Calculated properties

The point defect Sc_Pt (10-fold site) in Pt3Ge2 (space group Cmcm, no. 63) (1 in 18) was studied in DFT-r2SCAN, where its substitution energy equals -1.37 eV.

Within DFT-PBEsol, Ti2Fe (110) (space group I4/mmm, no. 139) (10.4 Å film) is found to have a surface energy σ of 2.12 J/m^2.

The (100) surface of PtZn3 (space group Pmmn) (8.7 Å film) was studied in DFT-HSE06 (remark: doubtful: it includes the strain energy of another functional's geometry), where its surface energy σ equals 1.02 J/m^2.

Within DFT-PBEsol, the point defect V_S^{×} (site 3 of 3) in Ni2GaS3 (space group Cc, no. 9) (36-atom cell) is found to have an average DOS within approximately ±0.4 eV of the Fermi level of 0.812 states/eV per atom.

Within PBEsol+D3(BJ), the point defect Se_Ge in chalcopyrite MgGeP2 (12.5% Se) is found to have a calculated largest spacing between adjacent energy levels near the Fermi level of 0.436 eV and a calculated E_gap (HOMO-LUMO) of 0.436 eV. When undoped MgGeP2 (sphalerite, F-43m) is measured, the band gap is 2.0 eV.

InN was studied in DFT-r2SCAN, where its volume equals 15.6 Å3/atom. Experimentally, it has a volume of 15.39 Å³/atom (diffraction).

Sc2Ga3AlN6 (010) (space group Cmmm, no. 65) (19.2 Å film) was studied in DFT-HSE06, where its CBM depth below vacuum equals 2.74 eV.

A neutral I vacancy (site 2 of 3) in Na4AgI5 (space group R-3m) (30-atom cell) was studied in DFT-PBEsol (remark: doubtful: the moment doesn't fit the electron count, so bands are partly filled on this k-mesh), where its total spin magnetic moment of the cell equals 0.875 μB and its largest on-site spin moment equals 0.029 μB.

Within BEEF-vdW, CaMg2Zn9 (100) (space group C2/m, no. 12) (12.7 Å film) (remark: doubtful: it includes the strain energy of another functional's geometry) is found to have a surface energy σ of 0.80 J/m^2.

Within DFT (LDA), a free-standing 2D crystal of AsP3 (space group Cm, no. 8) (1 layer) (remark: doubtful) is found to have an IP of 6.21 eV.

Within DFT-PBEsol, SrLaAg2Ge2 (space group P-3m1) is found to have an E_f of -0.57 eV/atom.

Cs2CdPb (space group Cmcm, no. 63) was studied in DFT-r2SCAN, where its volume equals 48.0 Å3/atom.

The point defect Al_Si (9-fold site) in Zr5Si3 (space group Fmmm, no. 69) (1 in 12) was studied in DFT-r2SCAN, where its average DOS within approximately ±0.4 eV of the Fermi level equals 0.903 states/eV per atom.

V5MnRu4 (101) (space group P4/mmm, no. 123) (11.5 Å film) was studied in BEEF-vdW (remark: doubtful: it includes the strain energy of another functional's geometry), where its surface energy σ equals 2.79 J/m^2.

A neutral Cu vacancy (site 3 of 4) in Mg3YCu8 (space group P1) (36-atom cell, from the pure elements) was studied in optB88-vdW (remark: doubtful: it includes the strain energy of another functional's geometry), where its ΔEf equals 1.25 eV.

Cu5Pd3Sn3 (space group Cm) was studied in PET-OMat-S (machine-learned potential) (remark: doubtful: the cell and its end members may not have kept one structure), where its Pd8Sn3–Cu8Sn3 mixing energy (C2/m endmembers as reference) equals -55.13 meV atom⁻¹.

Within DFT-PBEsol, Cs2RbMnO4 (100) (space group Imm2, no. 44) (6.3 Å film) is found to have an IP of 2.46 eV.

IrNi (space group I4_1/amd, no. 141) was studied in DFT-HSE06, where its average DOS within approximately ±0.2 eV of the Fermi level equals 0.693 states/eV per atom and its average vF equals 4.882 10⁵ m/s.

Within DFT-r2SCAN, V (space group Pm-3n, no. 223) is found to have a volume of 13.5 Å3/atom. Experimentally, V (Im-3m) has a volume of 13.89 Å³/atom (diffraction).

The point defect Se_Br in Cs2TlTiBr6 (space group I4/mmm, no. 139) (1 in 18) was studied in DFT-PBEsol, where its substitution energy equals 0.81 eV.

The point defect Mn_Co (16-fold site) in FeCo2 (space group R3m, no. 160) (1 in 16) was studied in vdW-DF-cx, where its average DOS within approximately ±0.4 eV of the Fermi level equals 1.169 states/eV per atom, its spin polarization near EF equals -40.80 %, its total spin magnetic moment of the cell equals 44.23 μB and its largest on-site spin moment equals 3.198 μB.

Within r2SCAN+D3(BJ), the point defect Bi_Sn (site 4 of 6) in Sn2GeSi (space group Pm, no. 6) (1 in 12) is found to have a substitution energy of 0.83 eV.

Within r2SCAN+D3(BJ)-ATM, the point defect Rh_Ge in pyrochlore In2Ge2O7 (1 in 8) is found to have a total spin magnetic moment of the cell of 1 μB and a largest on-site spin moment of 0.600 μB.

Within DFT-PBEsol, LaCoPoO6 (space group P312) is found to have a calculated energy gap of 0.62 eV.

Within HSEsol, a free-standing 2D crystal of PoHgSe2 (space group C2/m, no. 12) (4 layers) is found to have a calculated Eg (direct) of 1.143 eV.

Within DFT-PBEsol, Sc5Ir4In (110) (space group P4/mmm, no. 123) (8.8 Å film) is found to have a work function of 3.99 eV.

Within MVS, VNi (110) (space group P4/nmm, no. 129) (10.4 Å film) is found to have a work function of 4.85 eV.

Pd7SeTe8 (space group Cm, no. 8) (far pair) was studied in DFT-r2SCAN (remark: doubtful: the cell, or its vacuum, may be too small for this result), where its pair interaction energy E_int (negative values indicate attraction) equals 0.044 eV.

Within HSE12s, the (001) surface of TiNb2Ru6Al3 (space group Immm) (19.4 Å film) is found to have a calculated energy gap of 0.00 eV.

Within DFT-r2SCAN, Y3Zn2Ga (10-10) (space group P-3m1, no. 164) (8.6 Å film) is found to have a surface energy σ of 1.24 J/m^2.

Sr3Mg2Au3Sn (110) (space group Amm2, no. 38) (8.2 Å film) was studied in vdW-DF2, where its work function equals 2.52 eV.

Within vdW-DF2, the point defect Mn_Co in TiRhCoIn (space group I-4m2, no. 119) (1 in 8) is found to have an average DOS within approximately ±0.4 eV of the Fermi level of 0.614 states/eV per atom, a spin polarization near EF of 1.11 %, a total spin magnetic moment of the cell of 1.068 μB and a largest on-site spin moment of 0.922 μB.